Computed values

CaGe3S4 (Pm) was studied in r²SCAN+rVV10, where its formation energy equals -0.78 eV/atom.
Within r2SCAN, the (133) surface of Tl2SeS (Fmmm) is found to have a surface energy σ of 0.25 J/m².
The (100) face of rock salt hafnium nitride was studied in BEEF-vdW, on RPBE's structures, where its BEEF-vdW hydrogen adsorption energy E_ads equals -0.44 eV.
Within r2SCAN, the (001) face of Cu5 Mn1 (C2/m) (remark: on the MnCu2 side of (001), C next to Mn, H to Cu and Mn) is found to have an Ea(CH4* dissociation, r2SCAN) of 1.17 eV, a DFT-r2SCAN reaction barrier for CH4 dissociation starting from the free molecule and clean surface of 1.103 eV, an EFS(CH4 dissociation, adjacent fragments, r²SCAN) of 0.53 eV and a r²SCAN transition state energy for dissociative chemisorption of CH4 of 1.10 eV.
Ir1 K3 O4 (I4/mmm) was studied in r2SCAN, where its calculated density equals 4.42 g/cm3, its energy above the convex hull of competing phases equals -40 meV atom⁻¹ and its crystal binding energy relative to isolated atoms equals 4.02 eV/atom.
Within r²SCAN+rVV10, As8 Cr1 Ge7 Te20 (P1) (remark: the magnetic order is undecided) is found to have a net magnetic moment μ of 0.11 μB per atom.
Within Slack's formula on r²SCAN's elastic constants, ordered MgTe0.0625S0.9375 (I-43m) is found to have a lattice thermal conductivity estimated with the Slack equation at 300 K of 0.9 W/(m K).
β-GeS2 (P21/c) was studied in HSE06, where its computed Eg^dir equals 3.47 eV and its computed band gap in the presence of spin-orbit coupling equals 3.47 eV. In experiments on GeS2 (amorphous), the optical gap is 3.07 eV (298 K, Tauc gap).
Within r2SCAN, Ruddlesden-Popper Ca4Ti3O10 is found to have an atomic volume of 11.7 A^3/atom.
Ge1 Hg1 S4 Zn1 (I-4) was studied in r2SCAN, where its lowest antisite pair formation energy equals -0.06 eV.
Within r2SCAN, ScPd6Sn (P4/mmm) is found to have a modulus of rigidity (G) of 63 GPa and a Young's modulus E of 168 GPa.
wolframite-type magnesium tungstate was studied in r2SCAN, where its total (electronic + ionic) dielectric constant equals 13.3. When it is measured, the static permittivity is 18 (298 K, component eps11, 5-500 kHz).
The (010) face of As1 Mg1 P1 Sn1 (Cc) was studied in r2SCAN, where its ionisation energy equals 5.58 eV.
Pt1 Se1 Te1 (P3m1) was studied in r²SCAN+D4, where its B0 equals 55 GPa.
ScNbO4 (Cmc21) was studied in HSE06, where its computed Eg^dir equals 4.56 eV and its computed band gap in the presence of spin-orbit coupling equals 4.56 eV. In the lab, ScNbO4 (monoclinic wolframite-type, P2/c) shows a band gap of 4.8 eV (powder, UV-vis diffuse reflectance).
Within r2SCAN, Ho2NiIn (P4/mmm) is found to have a modulus of rigidity (G) of 34 GPa and a Young's modulus E of 89 GPa.
The (2-10) face of Bi17 In6 O36 Sc1 (P1) was studied in r2SCAN, where its surface energy σ equals 0.37 J/m².
Ba1 La2 O5 Zn1 (I4/mcm) was studied in HSE06, where its electronic dielectric constant equals 4.16, its lowest zone-center optical phonon frequency equals 62 cm-1 and its max. Gamma-point phonon frequency (incl. LO/TO splitting) equals 636 cm-1.
Within r²SCAN+rVV10, ordered Cd0.75Zn0.25Se (I-42m) (remark: no self-trapped carrier was found) is found to have a self-trapping energy EST of a hole of 0.00 eV.
The (10-12) surface of RhB (P63/mmc) was studied in r2SCAN, where its adsorption energy of the undissociated H2O molecule with the r²SCAN meta-GGA equals -0.57 eV.
chalcophanite (ZnMn3O7·3H2O) was studied in r²SCAN+U+rVV10 (remark: the magnetic order is undecided), where its net magnetic moment μ equals 0.45 μB per atom.
Within r2SCAN, the (103) surface of Rh2CdGa (P4/mmm) is found to have a surface energy σ of 1.72 J/m².
Sb1 Si1 Te3 (R-3) was studied in the single-layer tool (HSE06, on r²SCAN+rVV10's structure), where its HSE06 band gap of the free-standing monolayer equals 1.57 eV.
Within r2SCAN, C1 Ga1 Hf3 (Cmcm) is found to have a modulus of rigidity (G) of 111 GPa and a Young's modulus E of 269 GPa.
The (110) face of B2 RuGa was studied in r2SCAN, where its surface energy σ equals 1.89 J/m².
The (10-10) face of Sn3 Zr5 (P63/mcm) (slab: large) was studied in RPBE, where its Ead of H using RPBE equals -0.807 eV.
Within TASK, Ca2SnO4 (calcium orthostannate) (Pbca) is found to have a computed offset of the lowest direct gap above the band gap from the TASK meta-GGA of 0.01 eV.
A neutral Ga-site vacancy in chalcopyrite copper gallium telluride was studied in r²SCAN+rVV10, where its vacancy-induced change in total magnetic moment equals 0.00 Bohr magnetons.
TaGa (Cmcm) was studied in r²SCAN+rVV10, where its atomic volume equals 16.0 A^3/atom.
Fe1 O48 Pb16 Zr15 (P1) was studied in r2SCAN, where its formation energy equals -2.62 eV/atom.
Ga2 O8 V3 (P63mc) was studied in r2SCAN, where its calculated density equals 5.22 g/cm3, its energy above the convex hull of competing phases equals 12 meV atom⁻¹ and its crystal binding energy relative to isolated atoms equals 5.70 eV/atom.
Within HSE06, β-copper gallium oxide is found to have a computed energy gap of 1.42 eV. As measured, CuGaO2 (Pna21) has a band gap of 1.47 eV (powder, diffuse reflectance absorption edge).